Computed values

| crystal | symmetry | system | observed | method | remark | computed band-gap energy [eV] |
|---|---|---|---|---|---|---|
| ordered NbMo2.5W2.5 | P2/m, #10 | m/n superlattice, m = 1, n = 1 | - | vdW-DF3-opt2 | - | 0.0 |
| TaNbS (tantalum niobium sulfide) | P21/m, #11 | m/n superlattice, m = 2, n = 2 | - | rVV10 | - | 0.0 |
| Ga2Al2N3P | R3m | - | - | DFT-PBEsol | - | 0.0 |
| intermetallic TiPdNiAl | F-43m, #216 | - | - | hybrid DFT (HSE06) | - | 0.0 |
| Pb4SSeTe2 | R-3m, #166 | - | - | GW (G0W0 from r2SCAN) | - | 1.0 |
| CdZn5Se6 (cadmium zinc selenide) | R3, #146 | - | CdZn5Se6 (alloy, F-43m): band gap 2.43 eV (295 K, free-exciton photoluminescence) | TASK | - | 2.7 |
| GaHg2CuSe2S2 | Fmm2, #42 | m/n superlattice, m = 1, n = 1 | - | DFT (r2SCAN) | doubtful: the gap is so narrow that the bands may be crossed or inverted | 0.0 |
| SnAsSe3 | - | sheet, two layers, turned 180°, Se over a deeper Se | - | r2SCAN+D3(BJ) | - | 0.0 |
| Na2GeO3 | Cmc21, #36 | - | - | hybrid DFT (HSE06) | - | 4.9 |
| InAlGa2PAs3 | Pm, #6 | m/n superlattice, m = 3, n = 3 | - | hybrid DFT (HSE06) | - | 1.3 |
| Sn2Ca2AsP | P4mm, #99 | - | - | WC | - | 0.0 |
| PdNiSi (palladium nickel silicide) | P4/nmm, #129 | - | - | MN12-SX | - | 0.0 |